{"formula": "CdTe", "sg": "P63/mmc", "xc": "DFT-r2SCAN", "density [g/cc]": 7.000, "average nearest-neighbor distance ⟨dNN⟩ [Å]": 3.053, "a-axis length [Å]": 4.309, "lattice constant c [Å]": 7.082, "average distance between Cd and its 6 nearest neighbours [Å]": 3.053, "expt.": "CdTe (F-43m): density = 5.86 g/cm³ (300 K)"}
{"formula": "SrRhO", "sg": "P4_2/mmc, no. 131", "xc": "DFT-r2SCAN", "density [g/cc]": 6.305, "average nearest-neighbor distance ⟨dNN⟩ [Å]": 2.172, "a-axis length [Å]": 3.859, "lattice constant c [Å]": 7.305, "average distance between Sr and its 4 nearest neighbours [Å]": 2.657}
{"formula": "L12 Pt3Ga", "sg": "Pm-3m", "xc": "DFT-r2SCAN", "density [g/cc]": 18.18, "average nearest-neighbor distance ⟨dNN⟩ [Å]": 2.765, "a-axis length [Å]": 3.911, "average distance between Ga and its 12 nearest neighbours [Å]": 2.765, "expt.": "a = 3.892 Å (γ', AuCu3 type)"}
{"formula": "MnCdSe2", "sg": "P-6m2, no. 187", "case": "2 + 2 superlattice", "xc": "DFT-PBEsol", "remark": "not the ground state", "density [g/cc]": 6.531, "average nearest-neighbor distance ⟨dNN⟩ [Å]": 2.717, "a-axis length [Å]": 3.869, "lattice constant c [Å]": 12.76, "average distance between Cd and its 6 nearest neighbours [Å]": 2.818, "average distance between Mn and its 6 nearest neighbours [Å]": 2.675}
{"formula": "SrNiCuGe", "sg": "P6_3mc, no. 186", "xc": "DFT-r2SCAN", "density [g/cc]": 5.959, "average nearest-neighbor distance ⟨dNN⟩ [Å]": 2.561, "a-axis length [Å]": 4.146, "lattice constant c [Å]": 10.57, "average distance between Ge and its 6 nearest neighbours [Å]": 2.428}
{"formula": "Zn2Pb2PBi2Sb", "sg": "P1, no. 1", "xc": "DFT-PBEsol", "density [g/cc]": 7.436, "average nearest-neighbor distance ⟨dNN⟩ [Å]": 2.544, "a-axis length [Å]": 6.251, "b lattice parameter [Å]": 6.335, "lattice constant c [Å]": 7.641, "average distance between Pb and its 4 nearest neighbours [Å]": 2.898}
{"formula": "tantalum diarsenide", "sg": "C2/m, no. 12", "xc": "DFT-r2SCAN", "density [g/cc]": 10.12, "average nearest-neighbor distance ⟨dNN⟩ [Å]": 2.602, "a-axis length [Å]": 9.368, "b lattice parameter [Å]": 3.422, "lattice constant c [Å]": 7.801, "β (conventional cell) [deg]": 119.8, "expt.": "density = 10.34 g/cm³ (NbAs2 type, X-ray density, X-ray diffraction), a = 9.337, b = 3.385, c = 7.771 Å (monoclinic OsGe2-type, C2/m setting, powder XRD, on the paper's own axes)"}
{"formula": "CaMgLa2Ga8", "sg": "P-4m2, no. 115", "case": "2 + 2 superlattice", "xc": "DFT-r2SCAN", "density [g/cc]": 5.958, "average nearest-neighbor distance ⟨dNN⟩ [Å]": 2.871, "a-axis length [Å]": 5.750, "lattice constant c [Å]": 15.18, "average distance between Ca and its 16 nearest neighbours [Å]": 3.357, "average distance between Mg and its 16 nearest neighbours [Å]": 3.310}
{"formula": "Ba2Mg4CoPt", "sg": "C2/m, no. 12", "case": "2 + 2 superlattice", "xc": "DFT-PBEsol", "density [g/cc]": 5.164, "average nearest-neighbor distance ⟨dNN⟩ [Å]": 2.829, "a-axis length [Å]": 11.33, "b lattice parameter [Å]": 4.380, "lattice constant c [Å]": 16.22, "β (conventional cell) [deg]": 90.03}
{"formula": "Fe4Co2SiGe", "sg": "P-4m2", "case": "1 + 1 superlattice", "xc": "DFT-r2SCAN", "density [g/cc]": 8.232, "average nearest-neighbor distance ⟨dNN⟩ [Å]": 2.428, "a-axis length [Å]": 3.979, "lattice constant c [Å]": 5.631, "average distance between Ge and its 8 nearest neighbours [Å]": 2.454, "average distance between Si and its 8 nearest neighbours [Å]": 2.420}
{"formula": "Ag5Sn", "sg": "Cmmm, no. 65", "xc": "DFT-r2SCAN", "density [g/cc]": 9.946, "average nearest-neighbor distance ⟨dNN⟩ [Å]": 2.910, "a-axis length [Å]": 4.249, "b lattice parameter [Å]": 12.22, "lattice constant c [Å]": 4.231, "average distance between Ag and its 12 nearest neighbours [Å]": 2.957}
{"formula": "lanthanum tantalate", "sg": "P2/c, no. 13", "xc": "DFT-HSE06", "density [g/cc]": 7.727, "average nearest-neighbor distance ⟨dNN⟩ [Å]": 2.001, "a-axis length [Å]": 5.312, "b lattice parameter [Å]": 5.722, "lattice constant c [Å]": 5.467, "β (conventional cell) [deg]": 96.76}
{"formula": "MgZnSbN3", "sg": "Cm", "case": "1 + 1 superlattice", "xc": "DFT-HSE06", "density [g/cc]": 5.302, "average nearest-neighbor distance ⟨dNN⟩ [Å]": 1.996, "a-axis length [Å]": 5.830, "b lattice parameter [Å]": 10.14, "lattice constant c [Å]": 5.369, "β (conventional cell) [deg]": 90.22}
{"formula": "Ni3Cd", "sg": "P6_3/mmc, no. 194", "xc": "DFT-r2SCAN", "density [g/cc]": 9.481, "average nearest-neighbor distance ⟨dNN⟩ [Å]": 2.501, "a-axis length [Å]": 5.276, "lattice constant c [Å]": 4.192, "average distance between Ni and its 12 nearest neighbours [Å]": 2.605}
{"formula": "CsGdSeS", "sg": "P2/c", "case": "2 + 2 superlattice", "xc": "DFT-PBEsol", "density [g/cc]": 5.507, "average nearest-neighbor distance ⟨dNN⟩ [Å]": 2.963, "a-axis length [Å]": 8.436, "b lattice parameter [Å]": 8.328, "lattice constant c [Å]": 7.196, "β (conventional cell) [deg]": 106.8}
{"formula": "AgGaS2", "sg": "P-4m2", "xc": "DFT-HSE06", "density [g/cc]": 4.626, "average nearest-neighbor distance ⟨dNN⟩ [Å]": 2.368, "a-axis length [Å]": 3.755, "lattice constant c [Å]": 6.152, "average distance between S and its 4 nearest neighbours [Å]": 2.432, "expt.": "AgGaS2 (I-42d): density = 4.58 g/cm³"}